Computed values

DFT-r2SCAN predicts that L21 Cu₂InTi has a calculated band gap of 0.00 eV. DFT (LDA) gives Br₂KTl (P4/mmm) a calculated band gap of 1.41 eV. When GeMgO3 (Pbca) is measured, the optical gap is 5.68 eV (polycrystal, 295 K, diffuse reflectance). DFT-HSE06 predicts that clinopyroxene GeMgO₃ (C2/c) has a calculated band gap of 4.61 eV. DFT-r2SCAN gives AlNb₂Pt (Fm-3m) a calculated band gap of 0.00 eV. DFT-HSE06 predicts that AsHfI (P3m1) has a calculated band gap of 2.19 eV. DFT-HSE06 gives HLi₃Se (P6₃/mmc) a calculated band gap of 3.99 eV. DFT-r2SCAN predicts that KF3 (I4/mcm) has a calculated band gap of 3.01 eV. DD-r2SCANH with spin-orbit coupling gives OPYZn (R-3m) a calculated band gap of 2.21 eV. DFT-r2SCAN predicts that Sr7W4O19 (C2/m) has a calculated band gap of 3.11 eV. DFT-HSE06 predicts that BaGa₂Te₄ (I422) has a calculated band gap of 1.13 eV. r2SCAN+U predicts that FeLi₄Ni₃O₈ (R-3m) has a calculated band gap of 0.00 eV. DFT-HSE06 predicts that Bi₂PbPo₂Te₂ (R-3m) has a calculated band gap of 0.57 eV. DFT-HSE06 predicts that HgN₂Se₂Th₂ (P-4m2) has a calculated band gap of 1.35 eV. DFT-r2SCAN predicts that RbNa2LuF6 (P42/n) has a calculated band gap of 6.38 eV. DFT-HSE06 predicts that CsH₂Li (P4/mmm) has a calculated band gap of 1.48 eV. DFT-HSE06 gives IOY (P4/nmm) a calculated band gap of 4.45 eV. DFT-r2SCAN gives GeLi₈O₆ (P6₃cm) a calculated band gap of 4.39 eV. DFT-HSE06 predicts that ClMoO₃Rb (Cm) has a calculated band gap of 3.70 eV. DFT-HSE06 gives ClNbSe (C2/m) a calculated band gap of 0.09 eV. DFT-HSE06 gives RbBi2Br7 (P-1) a calculated band gap of 3.70 eV. DD-r2SCANH with spin-orbit coupling predicts that AlCs₂H₆Na (Fm-3m) has a calculated band gap of 4.56 eV. G0W0 with spin-orbit coupling gives AgCsO (I4/mmm) a calculated band gap of 3.11 eV. DD-r2SCANH with spin-orbit coupling predicts that fluorite-type Br₂Sr has a calculated band gap of 6.83 eV. DFT-r2SCAN predicts that MgZr2Tl (P4/mmm) has a calculated band gap of 0.00 eV. DD-RSH-CAM with spin-orbit coupling predicts that MoO3·H2O (P21) has a calculated band gap of 4.32 eV. DFT-r2SCAN predicts that BaF₆KSc (P3) has a calculated band gap of 7.54 eV. DFT-HSE06 predicts that AsHgPTh (R3m) has a calculated band gap of 1.25 eV. r2SCAN+rVV10 predicts that CsRb2Ag3As2 (R-3m) has a calculated band gap of 1.47 eV. r2SCAN+rVV10 predicts that 2H-BaNiO₃ (P6₃/mmc) has a calculated band gap of 1.64 eV. DFT-HSE06 gives B₄BaC₄Sr (I422) a calculated band gap of 0.64 eV. DFT-HSE06 predicts that LiRhTiO4 (Imma) has a calculated band gap of 2.73 eV. DFT-HSE06 gives NaO₃RbSi (Aea2) a calculated band gap of 5.19 eV.